Computed values

- tetragonal Au2Zr (I4/mmm, no. 139): BLYP heat of formation -0.62 eV atom⁻¹
- trigonal Bi4GeTe7 (P-3m1, no. 164): PBEsol heat of formation -0.20 eV atom⁻¹; vs experimental value: formation enthalpy = -191 kJ/mol
- orthorhombic InBiBa2S5 (Cmc2_1, no. 36): r2SCAN volume 28.0 Å³/atom; vs experimental value: volume = 27.36 Å³/atom (293 K, diffraction)
- cubic Nd3Te4 (I-43d, no. 220): AM05 (remark: 4f moments left out) magnetic moment 0.00 Bohr magnetons per atom
- rhombohedral CrCuO2 (R-3m, no. 166): SCAN, Reuss's bound, as under hydrostatic pressure bulk modulus B 164 GPa; vs experimental value: bulk modulus = 156 GPa (delafossite, rhombohedral, powder, high-pressure XRD)
- rhombohedral CsGeI3: vdW-DF-cx volume 41.0 Å³/atom; vs experimental value: volume = 42.79 Å³/atom (293 K, diffraction)
- rock salt SrO: PBE volume 17.5 Å³/atom; vs experimental value: volume = 17.19 Å³/atom (298 K, diffraction)
- hexagonal CuLa3GeSe7 (P6_3, no. 173): vdW-DF-cx volume 25.0 Å³/atom; vs experimental value: volume = 25.46 Å³/atom (diffraction)
- monoclinic Pt3Nb (P2_1/m, no. 11): PET-OMat (a learned potential that was trained on PBE), at its own relaxed structure and not DFT's volume 16.0 Å³/atom; vs experimental value: volume = 15.35 Å³/atom (diffraction)
- orthorhombic CdHgSBr (Cmmm, no. 65): r2SCAN heat of formation -0.36 eV atom⁻¹
- EuF2 (Fm-3m): r2SCAN bulk modulus B 77 GPa; vs experimental value: bulk modulus = 64.4 GPa (fluorite, single crystal, 300 K, adiabatic, from single-crystal constants, ultrasonic pulse)
- alpha-MgH2 (P42/mnm): r²SCAN+D4 volume 9.9 Å³/atom; vs experimental value: volume = 10.27 Å³/atom (diffraction)
- half-Heusler CoZrSb: BEEF-vdW volume 19.1 Å³/atom
- wurtzite CdSe (P6_3mc, no. 186): r2SCAN G_iso 15.0 GPa, isotropic Young's modulus 40.9 GPa, polycrystalline Poisson's ratio ν 0.367, stiffness matrix element C11 72.4 GPa, stiffness matrix element C12 43.7 GPa, stiffness matrix element C13 37.0 GPa; vs experimental value: shear modulus = 15.3 GPa, Young's modulus = 42 GPa, Poisson's ratio = 0.37, C11 = 74.1 GPa (hexagonal, single crystal, constant electric field), C12 = 45.2 GPa (single crystal, 298 K), C13 = 39.3 GPa (hexagonal, point group 6mm, single crystal)
- chalcopyrite CuGaSe2 (I-42d): r²SCAN, at 300 K with vibrations volume 22.0 Å³/atom; vs experimental value: volume = 21.76 Å³/atom (293 K, diffraction)
- bixbyite In2O3 (Ia-3, no. 206), geometry from r2SCAN plus rVV10 nonlocal correlation: r2SCAN high-frequency dielectric constant ε_∞ 4.30; vs experimental value: electronic permittivity = 4.08 (single crystal)
- layered CoLiO2 (R-3m, no. 166): vdW-DF3-opt2 stiffness matrix element C33 225 GPa, stiffness matrix element C44 62.7 GPa, stiffness matrix element C66 127 GPa
- o-MnTbO3: optB86b-vdW (remark: 4f moments left out) spin moment at the Mn site 3.01 μ_B; vs experimental value: ordered moment = 3.9 μB (single crystal, for Mn, 15 K, neutron diffraction)
- fcc Cs: LDA volume 96.4 Å³/atom; vs experimental value: Cs (Im-3m): volume = 110.45 Å³/atom (5 K, diffraction)
- rock salt RbBr: revTPSS G_iso 6.27 GPa, isotropic Young's modulus 15.9 GPa, polycrystalline Poisson's ratio ν 0.271, stiffness matrix element C11 27.0 GPa, stiffness matrix element C12 3.9 GPa, stiffness matrix element C13 3.9 GPa; vs experimental value: shear modulus = 6.5 GPa (298 K, Hill average of single-crystal elastic constants, ultrasonic), Young's modulus = 17 GPa (polycrystal, 298 K), Poisson's ratio = 0.298 (isotropic average of measured elastic constants), C11 = 31.55 GPa (fcc, single crystal, 300 K, adiabatic, ultrasonic), C12 = 4.9 GPa (rock-salt)
- B2 AgSc (Pm-3m, no. 221): r²SCAN+D3 length of lattice vector a 3.391 angstrom; vs experimental value: a = 3.412 Å (CsCl type, 298 K)
- scheelite-type WBaO4: PBE0 volume 16.9 Å³/atom
- CdSiO3 (P21/c): PBE0 volume 12.8 Å³/atom; vs experimental value: volume = 12.62 Å³/atom (293 K, diffraction)
- orthorhombic GaTb4SbS9 (Aea2, no. 41), at the r2SCAN geometry: G0W0@r²SCAN (remark: 4f levels left out) calculated min. direct gap 3.54 eV; vs experimental value: band gap = 2.44 eV (orthorhombic)
- alpha-MnS (Fm-3m): MS2 calculated band gap E_g 1.55 eV
- dhcp La: LAK G_iso 13.6 GPa, isotropic Young's modulus 34.3 GPa, polycrystalline Poisson's ratio ν 0.266, stiffness matrix element C11 45.5 GPa, stiffness matrix element C12 19.4 GPa, stiffness matrix element C13 10.5 GPa; vs experimental value: shear modulus = 14.9 GPa (dhcp), Young's modulus = 38.6 GPa (polycrystal, 298 K), Poisson's ratio = 0.28 (dhcp, 300 K)
- minium (Pb3O4): r2SCAN cell parameter along the c axis 6.650 angstrom; vs experimental value: a = 8.815, c = 6.565 Å (minium)
- cubic NiYSb (F-43m, no. 216): vdW-DF2 length of lattice vector a 6.539 angstrom; vs experimental value: a = 6.312 Å (diffraction)
- rhombohedral Cr2S3O12 (R-3, no. 148): PBE heat of formation -1.48 eV atom⁻¹; vs experimental value: formation enthalpy = -695.7 kcal/mol, or -1.775 eV/atom (298 K)
- Ga4SnSe7 (Pc): PBEsol heat of formation -0.54 eV atom⁻¹
- CsInCl3 (I4/m): vdW-DF3-opt2 volume 31.3 Å³/atom
- orthorhombic Sr4V2O21Se6 (Fdd2, no. 43): r²SCAN+rVV10 length of lattice vector a 12.113 angstrom, b-axis length 24.889 angstrom, cell parameter along the c axis 12.683 angstrom; vs experimental value: a = 12.158, b = 25.161, c = 12.859 Å (296 K, diffraction, on the paper's own axes)